Computed values

formula  space group  system  expt.  method  remark  result
hcp Ag  P63/mmc  (0001) surface plane, 4.7 Å thin film  -  DFT (LDA)  -  D(E) averaged from about 0.2 eV below to about 0.2 eV above EF 0.288 states/eV per atom
monoclinic Sn2Sb2Te5  Cm  (010) surface plane, 6.2 Å thin film  -  DFT-PBEsol  -  valence band maximum below the vacuum level 4.4 eV
trigonal Ga3AlN4  P3m1  neutral vacancy on the N sublattice (site 3 of 4), periodic cell with 32 atoms  Al0.25Ga0.75N (alloy): optical gap 4.2 eV (film, nanostructure, 10 K, approximate absorption edge, waveguide layer in GaN quantum dot heterostructure, photoluminescence excitation)  revPBE+D3  -  computed largest Eg near the Fermi energy 2.208 eV; computed HOMO-LUMO energy gap ΔEHL 0.000 eV
Sn2Ge2S4Te3Se  -  sheet  -  hybrid DFT (HSE06)  -  computed band-gap energy 0.0 eV
CaZn2Sb2  P-3m1  (11-20) surface, 4.4 Å film  -  PET-OMat-S (machine-learned potential)  -  γ_surf 0.4 J m⁻²
cubic Mg3ZnO4  Pm-3m  Ag replacing Zn, 1/4 substitution  -  PET-OMat-S (machine-learned potential)  -  ΔE_sub 3.5 eV
rock-salt KCl  Fm-3m  (110) surface plane, 13.3 Å thin film  KCl (Fm-3m): mean surface energy 0.11 J/m² (298 K)  DFT (LDA)  -  γ_surf 0.4 J m⁻²
NbMo  Cmm2  W substituting for Nb (site 3 of 3), 8.33% W  -  DFT (r2SCAN)  -  unit cell dimension a 3.206 Å; length of lattice vector b 4.561 Å; unit-cell parameter c 13.64 Å; avg. dopant–NN distance (8 neighbors) 2.772 Å; volume change per atom -0.451 %
AgAl  I41/amd  (001) surface, 8.4 Å film  -  WC  doubtful  D(E) averaged from about 0.2 eV below to about 0.2 eV above EF 0.430 states/eV per atom
orthorhombic Ge2TeSe  Pmc21  2D slab, 2 monolayers  -  rev-vdW-DF2  doubtful: the cells may differ in a second way, such as a distortion that only some of them made, so their differences needn't come from the stated change  energy of cleavage 0.4 J m⁻²
thortveitite-type Mn2V2O7  -  Cu replacing Mn, 1/6 substitution  -  DFT-PBE  -  unit cell dimension a 6.623 Å; length of lattice vector b 8.574 Å; unit-cell parameter c 5.065 Å; avg. dopant–NN distance (6 neighbors) 2.283 Å; volume change per atom 0.005 %
orthorhombic CaI2  Pnnm  (001) surface plane, 9.1 Å thin film  bulk CaI2 (P-3m1): band gap 6.0 eV  HSE06@PBE  -  computed band-gap energy 4.8 eV
VNiP  F-43m  (110) surface, 7.6 Å film  -  DFT-PBE  -  total magnetic moment per atom 0.4 μ_B/atom
tetragonal LiTi2O4  I41/amd  neutral vacancy on the Li sublattice, vs. pure elements, 28 atoms/cell  -  SevenNet-l3i5 (machine-learned potential)  -  E_form 2.3 eV
trigonal MgZn3O4  P3m1  neutral vacancy on the Mg sublattice, periodic cell with 32 atoms  MgZn3O4 (alloy, P63mc): band gap 3.83 eV (film, optical absorption)  DFT-PBE  doubtful: the moment doesn't fit the electron count, so bands are partly filled on this k-mesh  computed largest Eg near the Fermi energy 1.192 eV; computed HOMO-LUMO energy gap ΔEHL 0.000 eV
rock-salt ZrN  -  neutral vacancy on the Zr sublattice, Zr-rich environment, 32 atoms per supercell  -  PET-OMAD-S (machine-learned potential)  -  E_form 3.6 eV
rhombohedral Hf3S5Se  R3  2D slab, layer count 1  -  PET-OMat-S+D3(BJ) (machine-learned potential)  -  energy of cleavage 0.4 J m⁻²
Ba2CoCuO6  P-3m1  -  -  DFT-PBEsol  -  total magnetic moment per atom 0.0 μ_B/atom
monoclinic Mg2CdSnO4  Pm  -  -  HSE06@PBE  -  computed largest Eg near the Fermi energy 1.264 eV; computed HOMO-LUMO energy gap ΔEHL 1.264 eV
orthorhombic WMo3Se8  Pmm2  neutral Se on the Mo site (site 1 of 3), periodic cell with 24 atoms  -  DFT-PBEsol  doubtful: the moment doesn't fit the electron count, so bands are partly filled on this k-mesh  computed largest Eg near the Fermi energy 0.265 eV; computed HOMO-LUMO energy gap ΔEHL 0.000 eV
trigonal Ge7Si  P3m1  Ga replacing Ge (site 2 of 7), 14.3% Ga-doped  -  B3LYP  -  computed HOMO-LUMO energy gap ΔEHL 0.000 eV
Cd3Zn2S2Se3  Cm  -  -  PET-OMAD-S (machine-learned potential)  -  min. optical phonon freq. at Γ (imag. as negative) 39.26 cm^-1
trigonal Ba2SrTi3O9  P3m1  -  -  MACE-MPA-0 (machine-learned potential)  -  compression modulus 112 GPa
monoclinic Cs6InAs3  P21/m  (010) surface plane, 12.9 Å thin film  -  DFT-PBE  -  valence band maximum below the vacuum level 1.9 eV
CdI2-type MgI2  -  2D slab, layer count 1  -  r2SCAN+D3(BJ)  -  computed minimum vertical band gap 4.728 eV
hexagonal GdCl3  -  (0001) surface plane, 8.1 Å thin film  -  DFT-PBEsol  -  largest atomic spin magnetic moment 6.933 Bohr magnetons
cubic Na2PtH6  Fm-3m  -  -  DFT-PBEsol  -  volume per atom 11 Å³/atom
Pt2GeSi  P21/m  (010) surface, 5.5 Å film  -  optB88-vdW  -  D(E) averaged from about 0.2 eV below to about 0.2 eV above EF 0.470 states/eV per atom
Pd  Fm-3m  (001) surface, 15.5 Å film  bulk Pd (Fm-3m): band gap 0 eV (a metal, no gap)  DFT-PBEsol  -  computed band-gap energy 0.0 eV
trigonal Sn2GeSeTe2  P3m1  (11-20) surface plane, 4.3 Å thin film  -  DFT-PBE  -  γ_surf 0.2 J m⁻²
monoclinic SiGe  Cm  neutral vacancy on the Si sublattice (next to 1 Ge and 3 Si), periodic cell with 36 atoms  -  DFT-PBEsol  -  computed HOMO-LUMO energy gap ΔEHL 0.000 eV
C11b MoGe2  -  (001) surface plane, 8.2 Å thin film  -  DFT-PBE  -  D(E) averaged from about 0.2 eV below to about 0.2 eV above EF 0.690 states/eV per atom